Calculated properties

Be2Ge2AsP3 [C2] | HSE06 hybrid DFT | calculated E_gap 1.48 eV
K2P3 [Fmmm] | r²SCAN+rVV10 | calculated E_gap 0.87 eV
Mn7Si3O14 [P21] | HSE06 hybrid DFT | calculated E_gap 2.20 eV
K2NiF4-type Ba2ZrO4 | HSE06 hybrid DFT | calculated E_gap 4.60 eV
chalcopyrite CuGaTe2 [I-42d] | an optimally tuned hybrid with spin-orbit coupling | calculated E_gap 1.17 eV; vs lab value: band gap = 1.23 eV (chalcopyrite)
black phosphorus (P) | HSE06 hybrid DFT | calculated E_gap 0.40 eV; vs lab value: band gap = 0.33 eV (black phosphorus (orthorhombic), 4.4 K, scanning tunneling spectroscopy)
M′-neodymium tantalate | HSE06 hybrid DFT (remark: 4f levels left out) | calculated E_gap 5.62 eV
Al2BiP [I-42d] | HSE06 hybrid DFT | calculated E_gap 1.46 eV
SrGa2Te2Se2 [Cccm] | HSE06 hybrid DFT | calculated E_gap 1.80 eV
CsPO2NH [R-3] | HSE06 hybrid DFT | calculated E_gap 6.82 eV
HfRu15 [P-6m2], no spin | r2SCAN meta-GGA | calculated E_gap 0.00 eV
Hf6Al7 [R-3m] | r2SCAN meta-GGA | calculated E_gap 0.00 eV
CuHg2AlSe4 [I-4] | r²SCAN+rVV10 | calculated E_gap 0.14 eV
spinel CuIn5S8 | HSE06 hybrid DFT | calculated E_gap 1.15 eV; vs lab value: CuIn5S8 (alloy, Fd-3m): band gap = 1.5 eV (optical gap)
maleevite (BaSi2B2O8) | r2SCAN meta-GGA | calculated E_gap 6.38 eV
Sr4Zr4O11 [Pm] | r²SCANh | calculated E_gap 0.73 eV